Hf4Zr3Sn (Pmm2), -0.5% uniaxial strain along [010] | MACE-MPA-0 (machine-learned potential) | cell volume per atom 22.6 Å³ per atom
cubic rhenium(VI) oxide (#221), uniaxial [001] strain of +2% | MACE-MPA-0 (machine-learned potential) | frequency of the lowest Γ-point optical mode (negative values denote imaginary frequencies) 145.0 cm^-1
CSi3 (P21/m) | DFT-PBEsol | density of states within about 0.2 eV of the Fermi energy 0.170 states/eV per atom
Cr₃Fe₉O₁₆ (#25) | DFT-r2SCAN | maximum atom-resolved spin moment 4.040 Bohr magnetons
WMoIrPt (Pmm2), +2% uniaxial strain along [001], other dimensions held | revPBE | density of states within about 0.2 eV of the Fermi energy 0.521 states/eV per atom | mean carrier speed at the Fermi energy 5.210 10⁵ m/s
Co₂RhRu (#156) | vdW-DF-cx | magnetic moment 0.72 μB/atom
cubic double perovskite strontium zinc tungstate, pressurized to 2 GPa | DFT-PBEsol (remark: doubtful) | harmonic average of the effective mass of holes over crystal directions 0.698 m₀
In₂PTe (#74) | DFT-PBE | cell volume per atom 28.4 Å³ per atom
MnPtNi6 (P4/mmm) | DFT-PBE | theoretical density 10.58 g/cm³ | average distance from each atom to its closest neighbor 2.532 Å | lattice constant a 3.611 Å | cell parameter along the c axis 7.245 Å | average Mn-site bond length (12 nearest neighbors) 2.534 Å
TaSe₂ (tantalum(IV) selenide) (#205) | DFT (LDA) | density of states within about 0.4 eV of the Fermi energy 0.962 states/eV per atom
CrLiS₂ (#12), uniaxial [001] strain of -0.5% | DFT-PBEsol | longest Li–neighbour distance in the first coordination sphere 2.560 Å | ⟨ε⊥⟩ 0.093 %
Al₃CrO₆ (#146) | DFT-PBEsol | maximum atom-resolved spin moment 2.351 Bohr magnetons
Mg₂O₅Zn₃ (#44), ε_biax = +1% in the (001) plane | DFT-PBEsol | total energy per atom referenced to zero strain 0.640 meV atom⁻¹ | mean biaxial stress (tension positive) 0.913 GPa
RuFeTe2Se2 (P2/m), +0.5% biaxial strain in the (100) plane | DFT-r2SCAN (remark: doubtful) | frequency of the lowest Γ-point optical mode (negative values denote imaginary frequencies) 113.7 cm^-1
fcc cobalt metal, FM ordering | PW91 | cell volume per atom 10.9 Å³ per atom [expt.: Co (Fm-3m): volume = 11.17 Å³/atom (diffraction)]
CuFe (#141) | MACE-MPA-0 (machine-learned potential) | cell volume per atom 11.9 Å³ per atom
Pr2CdTiO6 (Fm-3m) | DFT-PBE | magnetic moment 0.41 μB/atom
CuOPtSe (#160) | DFT-PBEsol | lattice constant a 3.043 Å | cell parameter along the c axis 20.92 Å | theoretical density 10.50 g/cm³ | average distance from each atom to its closest neighbor 2.073 Å | shortest Cu–neighbor distance in the first coordination shell 1.985 Å | longest Cu–neighbour distance in the first coordination sphere 1.985 Å
IrScSi₃ (#107), uniaxial [110] strain of +3% | DFT-PBE | cell volume per atom 16.5 Å³ per atom
CrN₂W (#187) | DFT-PBEsol | theoretical density 12.01 g/cm³ | average distance from each atom to its closest neighbor 2.090 Å
4H-Ge (P63/mmc), -1% biaxial strain in the (0001) plane | DFT-r2SCAN | cell volume per atom 22.5 Å³ per atom [expt.: unstrained Ge (Fd-3m): volume = 22.63 Å³/atom (diffraction)]
ZnCd2WN4 (Pc) | DFT-r2SCAN | average electron effective mass 0.76 m₀
BaHfO₆SrTi (#47) | GW (G0W0@PBE) | calculated smallest direct gap 4.080 eV
B1 neodymium monosulfide, uniaxial [001] strain of -1.2% | DFT-PBEsol | magnetic moment 1.87 μB/atom